crystal & space group & case & measured & functional & remark & result \\
\hline
Ni$_{3}$SnPbS$_{2}$ & R$\bar{3}$m, #166 & - & - & r²SCAN & - & cell volume per atom 17.0 Å^3/atom \\
rock-salt SrO & Fm-3m & - & - & PBEsol & - & reciprocal of the direction-averaged inverse hole effective mass 0.802 mₑ \\
β-PbF$_{2}$ & - & - & electronic permittivity 2.9 (fluorite, approximate value), refractive index 1.767 (CaF2 type, at 589 nm) & LDA & - & frequency of the lowest Γ-point optical mode (negative values denote imaginary frequencies) 130.4 cm^-1; orientationally averaged electronic relative permittivity ε$_{r}$,∞ 3.444; n$_{∞}$ (orientational average) 1.856; linear birefringence (e-ray index minus o-ray index) 0.000 \\
TiNi & P4/nmm, #129 & (001) plane strained biaxially by +3%, remaining dimensions unchanged & - & LDA & - & total DOS at the Fermi energy 1.341 states/eV per atom; average Fermi velocity 2.001 10⁵ m/s; energy relative to the unstrained structure 25.86 meV atom⁻¹; average of the two in-plane principal stresses (tension taken as positive) 9.976 GPa \\
Cd5S3Se2 & R3m & +2% biaxial strain in the (0001) plane & - & PET-MAD-S 1.6 (machine-learned potential) & - & energy relative to the unstrained structure 5.954 meV atom⁻¹; average of the two in-plane principal stresses (tension taken as positive) 1.762 GPa \\
β-In$_{2}$Se$_{3}$ & R$\bar{3}$m, #166 & ε$_{biax}$ = +3% in the (0001) plane & - & optB88-vdW & - & DOS near E$_{F}$ (about ±0.2 eV) 0.129 states/eV per atom \\
SnSi$_{3}$C$_{2}$Ge$_{2}$ & Cm, #8 & ε$_{biax}$ = -0.5% in the (010) plane & - & PET-OMAD-S (machine-learned potential) & - & energy relative to the unstrained structure -0.212 meV atom⁻¹; average of the two in-plane principal stresses (tension taken as positive) -0.605 GPa \\
Mo$_{2}$Se$_{3}$Te & P3m1, #156 & - & - & PBE+D3(BJ) & without LO-TO splitting & top zone-centre optical mode 343 cm^-1 \\
InGaN$_{2}$ & P$\bar{4}$m2, #115 & +3.6% shear, axes [110] and [001] & - & PBE & - & energy relative to the unstrained structure 5.578 meV atom⁻¹; shear stress τ 3.565 GPa \\
Au & Fm-3m & - & volume 16.96 Å³/atom (diffraction) & PBEsol & - & cell volume per atom 17.3 Å^3/atom \\
HfZr$_{4}$C$_{2}$N$_{3}$ & R$\bar{3}$m, #166 & under uniaxial strain of +2.4% in the [0001] direction & - & PBE & - & cell volume per atom 12.6 Å^3/atom \\
ErSi$_{2}$ & P6/mmm, #191 & (0001) plane strained biaxially by -3%, remaining dimensions unchanged & - & PBEsol & - & avg. NN distance r$_{NN}$ 2.486 angstrom; shortest Si–neighbor distance in the first coordination shell 2.254 angstrom; longest Si bond length in the first coordination shell 2.254 angstrom \\